Simulation summary

A Sb dopant on a Bi site in copper bismuthate (P4/ncc, No. 130) (sublattice concentration 1/8) was studied in r2SCANh (remark: not the ground state), where its calculated widest band gap in the vicinity of the Fermi level equals 1.976 eV, its calculated energy separation between the highest filled and lowest empty states equals 1.976 eV, its total spin magnetic moment of the cell equals 4 μB and its largest atomic spin magnetic moment equals 0.689 μB. As measured, undoped Bi2CuO4 (P4/ncc) has a band gap of 1.75 eV.

Within HSE06+D3(BJ), Ga8BiSe7 (gallium bismuth selenide) (Aem2, No. 39) (distant pair) (remark: doubtful) is found to have a calculated widest band gap in the vicinity of the Fermi level of 1.256 eV.

A neutral Pb interstitial in PbSrTeO6 (P312, No. 149) (supercell size: 27 atoms) was studied in HSE06, where its calculated widest band gap in the vicinity of the Fermi level equals 2.416 eV and its calculated energy separation between the highest filled and lowest empty states equals 2.416 eV.

Within HSE06, a Ru dopant on a Si site in chalcopyrite-type zinc silicon diphosphide (doped with 25% ruthenium) is found to have a calculated widest band gap in the vicinity of the Fermi level of 0.906 eV and a calculated energy separation between the highest filled and lowest empty states of 0.906 eV. In the lab, ZnSiP2 (chalcopyrite, I-42d) shows a band gap of 2.1 eV (earlier experiments on single crystals).

Within r2SCAN+rVV10, Rb3MnH5 (I4/mcm) (remark: not the ground state) is found to have a calculated widest band gap in the vicinity of the Fermi level of 2.588 eV and a calculated energy separation between the highest filled and lowest empty states of 2.588 eV.

Within optB86b-vdW, Y substituting for Ta in beta-TaNO (P21/c) (1 in 8) is found to have a calculated widest band gap in the vicinity of the Fermi level of 1.556 eV and a calculated energy separation between the highest filled and lowest empty states of 1.556 eV. In experiments on undoped TaNO (P21/c), the band gap is 2.5 eV (approximate value).

Within HSE06, SrP2 (strontium phosphide) (P21/c, No. 14) is found to have a calculated widest band gap in the vicinity of the Fermi level of 1.447 eV and a calculated energy separation between the highest filled and lowest empty states of 1.447 eV. As measured, SrP2 (P21/c) has a band gap of 1.3 eV (UV-vis spectroscopy).

Within HSE06, an Al dopant on a Zn site in ordered Mg0.25Cd0.5Zn0.25Te (Pm, No. 6) (sublattice concentration 1/4) is found to have a calculated widest band gap in the vicinity of the Fermi level of 1.557 eV and a calculated energy separation between the highest filled and lowest empty states of 0.000 eV.

A neutral vacant H site (site 4 of 4) in H4MnPO5F (P-1, No. 2) (supercell size: 24 atoms) was studied in LDA+U, where its calculated widest band gap in the vicinity of the Fermi level equals 2.130 eV and its calculated energy separation between the highest filled and lowest empty states equals 1.025 eV.

Neutral interstitial O in AgS2 (silver sulfide) (P2/c, No. 13) (supercell size: 24 atoms) was studied in HSE06, where its calculated widest band gap in the vicinity of the Fermi level equals 1.283 eV and its calculated energy separation between the highest filled and lowest empty states equals 0.000 eV.

A K dopant on a Cs site (10-fold site) in Cs3MnF7 (cesium manganese fluoride) (P4/mbm, No. 127) (sublattice concentration 1/12) was studied in r2SCAN, where its calculated widest band gap in the vicinity of the Fermi level equals 2.702 eV and its calculated energy separation between the highest filled and lowest empty states equals 2.702 eV.

Si substituting for Zn (site 2 of 5) in ZnS (Cm) (1 in 15) was studied in r2SCAN, where its calculated widest band gap in the vicinity of the Fermi level equals 1.465 eV and its calculated energy separation between the highest filled and lowest empty states equals 1.465 eV. Measurements on undoped ZnS (phase not stated) find a band gap of 3.68 eV (300 K, direct).

Within r2SCAN, a Te dopant on a P site in KZnP (potassium zinc phosphide) (P63/mmc, No. 194) (sublattice concentration 1/8) is found to have a calculated widest band gap in the vicinity of the Fermi level of 1.242 eV and a calculated energy separation between the highest filled and lowest empty states of 0.000 eV.

pyrochlore potassium niobium oxide was studied in evGW0@PBEsol, where its calculated widest band gap in the vicinity of the Fermi level equals 4.011 eV and its calculated energy separation between the highest filled and lowest empty states equals 4.011 eV.

Within DD-RSH-CAM, a neutral H interstitial in Cs5HF4 (I4/m, No. 87) (supercell size: 30 atoms) (remark: doubtful) is found to have a calculated widest band gap in the vicinity of the Fermi level of 3.666 eV.

Within HSE06, a Rh dopant on a Mo site in scheelite-type barium molybdate(VI) (I41/a, No. 88) (sublattice concentration 1/4) (remark: doubtful) is found to have a calculated widest band gap in the vicinity of the Fermi level of 1.600 eV. When undoped BaMoO4 (scheelite, I41/a) is measured, the optical gap is 4.47 eV (powder, ball-milled 30 min at 850 rpm, crystallite size 27 nm, UV-Vis absorption).